DFT results

Calculations on tetragonal Sn3CaSe2S2 (space group P4/mmm) (+2% biaxial strain in the (001) plane) with GGA-PBEsol yield a volume of 26 Å³/atom. With PET-OMat-S (machine-learned potential), we obtain for orthorhombic Sn3In5Cu3Sb (space group Amm2) a volume of 25 Å³/atom. With MACE-MPA-0 (machine-learned potential), we obtain for orthorhombic NiCoFe (space group Amm2) (-1.5% biaxial strain in the (001) plane) a volume of 11 Å³/atom. Calculations on orthorhombic ordered Ta0.5Nb0.5P (space group Imm2) (+1% uniaxial strain along [100]) with GGA-PBE yield a volume of 16 Å³/atom. With GGA-PBEsol, we obtain for rhombohedral Ti2SrBaO6 (space group R3m) (-2% biaxial strain in the (0001) plane) a volume of 12 Å³/atom. Calculations on orthorhombic SnSi2O6 (space group C222) with GGA-PBEsol yield a volume of 16 Å³/atom. Experiment gives unstrained MgTe (P63mc) a volume of 33.00 Å³/atom (diffraction). Calculations on wurtzite MgTe (+3% biaxial strain in the (10-10) plane) with PET-MAD-S 1.6 (machine-learned potential) yield a volume of 35 Å³/atom. With GGA-PBE, we obtain for RbLiTa2O6 (space group Amm2) a volume of 13 Å³/atom. Calculations on KLiWCl6 (space group F-43m) with GGA-PBEsol yield a volume of 24 Å³/atom. Experimentally, Mo (Im-3m) has a volume of 15.59 Å³/atom (diffraction). Calculations on body-centered cubic Mo with GGA-PBEsol yield a volume of 16 Å³/atom. Calculations on hexagonal ReWS4 (space group P-6m2) (at 2 GPa) with rev-vdW-DF2 yield a volume of 17 Å³/atom. With PBE+U, we obtain for orthorhombic Fe2CaSb3O8 (space group Ama2) a volume of 16 Å³/atom. With PET-OMat-S+D3(BJ) (machine-learned potential), we obtain for rhombohedral VTiO3 (space group R3c) (+2% biaxial strain in the (10-10) plane) a volume of 11 Å³/atom. Calculations on trigonal SnCuAg2 (space group P3m1) (at 4 GPa) with GGA-PBEsol yield a volume of 17 Å³/atom. With r²SCAN, we obtain for orthorhombic ordered InP0.25Sb0.75 (space group Pmm2) a volume of 33 Å³/atom. Calculations on tetragonal FeCr9B6 (space group I4/m) with GGA-PBE yield a volume of 9 Å³/atom.